{"compound": "orthorhombic TiSi₂O₆", "space_group": "C222, No. 21", "system": "neutral Si vacancy, supercell size: 36 atoms, reference: pure elements", "method": "MACE-MPA-0 (machine-learned potential)", "formation energy [eV]": 12.97}
{"compound": "CrSi", "space_group": "P213", "system": "(001) surface, 6.8 Å film", "method": "PBEsol", "remark": "doubtful", "mean distance to the nearest neighbour [Å]": 2.302, "distance between the film's outermost nuclei [Å]": 5.398, "shortest distance between two atoms [Å]": 2.191}
{"compound": "monoclinic MoWS₄", "space_group": "C2/m, No. 12", "system": "2D form, 1L", "method": "AM05", "ionization potential [eV]": 5.87}
{"compound": "triclinic In₂AlGaS₆", "space_group": "P1, No. 1", "method": "PBEsol", "energy of mixing from InGaS3 and InAlS3 in the Cc structure [meV/atom]": 0.445}
{"compound": "NbInN2", "space_group": "P4/mmm", "method": "PBEsol", "volume [Å³/atom]": 11.7}
{"compound": "trigonal Ag₉Ga₂Sn", "space_group": "P-3, No. 147", "system": "neutral Sn self-interstitial, 36-atom supercell", "method": "PBEsol", "remark": "doubtful: the cell, or its vacuum, may be too small for this result", "density of states within about 0.4 eV of the Fermi level [states/eV per atom]": 0.289}
{"compound": "monoclinic Ga₃AlO₆", "space_group": "Cm, No. 8", "system": "neutral Al antisite on the Ga site (site 3 of 3), 30-atom supercell", "method": "PBE", "mean outward shift of the defect site's first shell of neighbours [Å]": -0.071, "largest shift of a host atom [Å]": 0.076}
{"compound": "In2PAs", "space_group": "P1", "method": "r2SCAN", "hole mass (harmonic mean over directions) [m_e]": 0.095}
{"compound": "orthorhombic PdNiSi₂(100) slab", "space_group": "Pmn2₁, No. 31", "system": "thickness t = 10.2 Å", "method": "PBEsol", "work function [eV]": 4.76}
{"compound": "D022 niobium trialuminide", "system": "vanadium atom occupying a Nb lattice site, 1/9 substitution", "method": "MACE-MPA-0 (machine-learned potential)", "substitution energy [eV]": 0.82}
{"compound": "rhombohedral Cd₂HfSnO₆", "space_group": "R3, No. 146", "method": "PBEsol", "hole mass (harmonic mean over directions) [m_e]": 2.362}
{"compound": "tetragonal potassium tetrabromopalladate (K₂PdBr₄)", "space_group": "P4/mmm, No. 123", "system": "Cu atom occupying a Pd lattice site, doped with 25% copper", "method": "PBE", "net spin moment of the cell [μB]": 1, "largest spin moment on one atom [μB]": 0.448}
{"compound": "monoclinic In₂Ga₂SSe₃", "space_group": "Cm, No. 8", "method": "PBE+D3", "formation energy [eV/atom]": -0.61}
{"compound": "TaMoSe₄", "system": "2D form", "method": "r2SCAN", "formation energy [eV/atom]": -0.80}
{"compound": "B20 CoGe", "space_group": "P213", "system": "(001) surface, 11.6 Å film", "method": "LDA", "remark": "doubtful: it includes the strain energy of another functional's geometry", "surface energy [J/m2]": 1.77}
{"compound": "rock-salt BaTe", "space_group": "Fm-3m", "system": "neutral Te vacancy, 32-atom cell, Te-rich", "method": "AM05", "remark": "doubtful: it includes the strain energy of another functional's geometry", "formation energy [eV]": 3.62}
{"compound": "tetragonal Tl₂NiSnTe₄", "space_group": "I-42m, No. 121", "method": "PBEsol", "volume [Å³/atom]": 28.1}
{"compound": "monoclinic BiTaSe₄", "space_group": "P2/m, No. 10", "method": "PBE+D3(BJ)", "volume [Å³/atom]": 25.3}
{"compound": "trigonal Sn₂GeSeTe₂", "space_group": "P3m1, No. 156", "method": "PET-OMAD-S (machine-learned potential)", "lowest optical phonon at the zone centre (negative if imaginary) [cm⁻¹]": 43.56}
{"compound": "Hf4TeS7", "system": "sheet", "method": "PBEsol", "remark": "doubtful: the cell and its end members may not have kept one structure", "energy of mixing from HfS2 and HfTe2 as such sheets [meV/atom]": 2.722}
{"compound": "tetragonal RuCuAl₄(100) slab", "space_group": "I422, No. 97", "system": "thickness t = 8.9 Å", "method": "PBEsol", "surface energy [J/m2]": 1.84}
{"compound": "hexagonal NbMoS₄", "space_group": "P-6m2, No. 187", "system": "Sb atom occupying a Mo lattice site, 1/4 substitution", "method": "PBE+D3(BJ)", "lattice constant a [Å]": 3.305, "lattice constant c [Å]": 11.85, "mean distance from the doped site to its 6 nearest neighbours [Å]": 2.566, "change in volume per atom [%]": 4.218}
{"compound": "tetragonal MgCdSe₂(110) slab", "space_group": "I-42d, No. 122", "system": "thickness t = 12.7 Å", "method": "PBEsol", "ionization potential [eV]": 6.04}
{"compound": "BiSbSeTe2", "space_group": "Cm", "method": "PET-MAD-S 1.6 (machine-learned potential)", "lowest optical phonon at the zone centre (negative if imaginary) [cm⁻¹]": 35.69}
{"compound": "γ-Y2Si2O7", "space_group": "P21/c", "system": "(010) surface, 16.2 Å film", "method": "r2SCAN", "ionization potential [eV]": 6.72}
{"compound": "tetragonal tungsten trisulphide (WS₃)", "space_group": "P4/ncc, No. 130", "system": "2D form, 2L", "method": "SCAN", "calculated band gap [eV]": 1.22}
{"compound": "hexagonal niobium monocarbide (NbC)", "space_group": "P6₃/mmc, No. 194", "system": "(0001) surface plane, thickness t = 11.1 Å", "observed": "NbC (Fm-3m): mean surface energy 2.35 J/m²", "method": "MACE-MPA-0 (machine-learned potential)", "surface energy [J/m2]": 2.01}
{"compound": "CuPt-ordered Ga₂PAs", "space_group": "R3m, No. 160", "system": "S atom occupying a P lattice site, doped with 25% sulfur", "method": "PBE", "lattice constant a [Å]": 4.015, "lattice constant c [Å]": 19.57, "mean distance from the doped site to its 4 nearest neighbours [Å]": 2.507, "change in volume per atom [%]": 2.319}
{"compound": "tetragonal ScGa₂AlN₄", "space_group": "P-42m, No. 111", "system": "Cd atom occupying an Al lattice site, 1/4 substitution", "method": "PBEsol", "net spin moment of the cell [μB]": 1, "largest spin moment on one atom [μB]": 0.114}
{"compound": "rhombohedral MgZn₄Te₅(11-20) slab", "space_group": "R3m, No. 160", "system": "thickness t = 4.4 Å", "method": "PBE", "calculated smallest direct gap [eV]": 2.419}
{"compound": "Hf3Zr2S10", "space_group": "C2/m", "system": "sheet, 2 layers", "method": "rev-vdW-DF2", "ionization potential [eV]": 6.55}
{"compound": "zinc-blende InP", "space_group": "F-43m", "system": "(110) surface, 12.5 Å film", "observed": "electron affinity 4.4 eV ((110) face, derived from the photoelectric threshold)", "method": "HSE06@PBE", "electron affinity [eV]": 3.83}